When hexagonal TiMoCS (P-6m2, #187) is calculated with GGA-PBE, the theoretical bandgap energy is 0.0 eV.
We ran PW91 on tetragonal Ba2HfZrO6 (P4/mmm, #123) and found that its theoretical bandgap energy is 3.2 eV.
We ran revTPSS on trigonal LaLuY2O6 (P3m1, #156) and found that its theoretical bandgap energy is 4.0 eV.
When triclinic HfZrW2N4O4 (P1, #1) is calculated with GW (G0W0@PBEsol), the theoretical bandgap energy is 1.4 eV.
We ran PBEsol+D3(BJ) on a (110)-oriented γ-CuBr surface (4.0 Å film) and found that its theoretical bandgap energy is 1.4 eV. In experiments on bulk CuBr (zinc blende, F-43m), the band gap is 2.91 eV (300 K).
When trigonal Al2CS (P3m1, #156) is calculated with GGA-PBE, the theoretical bandgap energy is 1.7 eV.
When a (100)-oriented tetragonal CeAuSb2 surface (P4/nmm, #129) (8.8 Å film) is calculated with GGA-PBEsol, the theoretical bandgap energy is 0.0 eV. Measurements on bulk CeAuSb2 (P4/nmm) find a band gap of 0 eV (a metal, no gap).
We ran HSE06 on Zn4TeS3 (P-43m) and found that its theoretical bandgap energy is 2.2 eV.
When CuPt-ordered InAlP2 is calculated with r2SCAN+D3(BJ), the theoretical bandgap energy is 1.7 eV. As measured, Al0.5In0.5P (alloy, F-43m) has a smallest direct gap of 2.69 eV (film, 5 K).
We ran GGA-PBE on orthorhombic AgCu2Sn (Pmmn, #59) and found that its theoretical bandgap energy is 0.0 eV.
When an atomically thin sheet of paraguanajuatite (Bi2Se3) (3 layers) is calculated with r2SCAN+D3(BJ), the theoretical bandgap energy is 0.8 eV. When Bi2Se3 (tetradymite-type, 6 quintuple layers, R-3m) is measured, the optical gap is 0.5 eV (few layers, film, 6 layers, optical absorption).
When a (110)-oriented tetragonal BeSnP2 surface (I-42d, #122) (5.7 Å film) is calculated with GGA-PBE, the theoretical bandgap energy is 0.2 eV.
We ran HSE06 on cubic BP and found that its theoretical bandgap energy is 2.0 eV. Experimentally, it has a band gap of 2.0 eV (300 K).
When a (100)-oriented Z-phase NbCrN surface (7.5 Å film) is calculated with vdW-DF-cx (remark: doubtful), the theoretical bandgap energy is 0.0 eV.
We ran GW (G0W0@PBE) on cubic Au3NbSe4 (P-43m, #215) and found that its theoretical bandgap energy is 0.9 eV.
We ran HSE06@PBE on a slab model of the (11-20) surface of GaP (about 8 Å thick) and found that its theoretical bandgap energy is 2.4 eV.